SrBiO2Cl in #63; DFT-PBEsol; density: 6.186 g/cm^3; average nearest-neighbor distance ⟨dNN⟩: 2.456 Å; unit-cell edge length a: 5.688 Å; cell length b: 12.30 Å; cell length c: 5.588 Å; average Cl-site bond length (16 nearest neighbors): 3.530 Å [measured: a = 5.711, b = 12.408, c = 5.589 Å (powder X-ray diffraction, on the paper's own axes)]
MoReS2Se2 in #187, +3.6% (0001) biaxial strain, out-of-plane dimension fixed; DFT-r2SCAN; electronic DOS in a window of about ±0.2 eV centered on the Fermi energy: 0.617 states/eV per atom
zinc-blende BP; DFT-r2SCAN; calculated lowest direct bandgap: 3.597 eV [measured: BP (F-43m): smallest direct gap = 4.25 eV (film, photo- and electroreflectance)]
InGa2AlO6 in Cm; DFT-PBE; mean atomic volume: 11.6 Å3/atom
alpha-cristobalite GeO2, +2% isotropic strain within the (001) plane; MACE-MPA-0 (machine-learned potential); mean atomic volume: 16.6 Å3/atom [measured: unstrained GeO2 (P42/mnm): volume = 9.26 Å³/atom (diffraction)]
Ti2WNbRu4 in #47; PET-MAD-S 1.6 (machine-learned potential); mean atomic volume: 14.9 Å3/atom
Au2WS4 in #46; rev-vdW-DF2; mean atomic volume: 22.6 Å3/atom
PbAl2HfO6 in #44; DFT-PBE; average electron effective mass: 1.14 m_0
PdNiIn2Sn4 in #164; DFT-PBEsol; electronic DOS in a window of about ±0.2 eV centered on the Fermi energy: 0.416 states/eV per atom
MoWS4, 2D sheet, +4.5% in-plane uniaxial strain perpendicular to the shortest lattice vector; Stillinger-Weber (force field); E(ε) − E(0): 18.45 meV per atom; uniaxial membrane stress (negative in compression): 4.546 N/m
NaLiNbO2 in #156, at 5 GPa; DFT-PBE; electronic DOS in a window of about ±0.2 eV centered on the Fermi energy: 0.338 states/eV per atom
fluorite-type Al2Cu, +3% (001) biaxial strain, out-of-plane dimension fixed; PET-OMat-S (machine-learned potential) (remark: without LO-TO splitting); maximum zone-center phonon frequency (no LO-TO splitting): 266 1/cm
Ba3AsPO8 in #160, uniaxial [0001] strain of +1.5%; GLLB-SC (remark: doubtful); mh* (harmonic average over directions): 3.073 m_0
NiPO4 in #152; DFT-r2SCAN; largest local spin magnetic moment μ_spin: 2.019 μ_B
ZrSiO4 in P-3m1; DFT-PBE; enthalpy of formation: -2.86 eV per atom [measured: ZrSiO4 (zircon, I41/amd): formation enthalpy = -2033.4 kJ/mol (298 K)]
Al2BN3, sheet, -2% biaxial strain in its plane; PET-MAD-S 1.6 (machine-learned potential) (remark: without LO-TO splitting); maximum zone-center phonon frequency (no LO-TO splitting): 1280 1/cm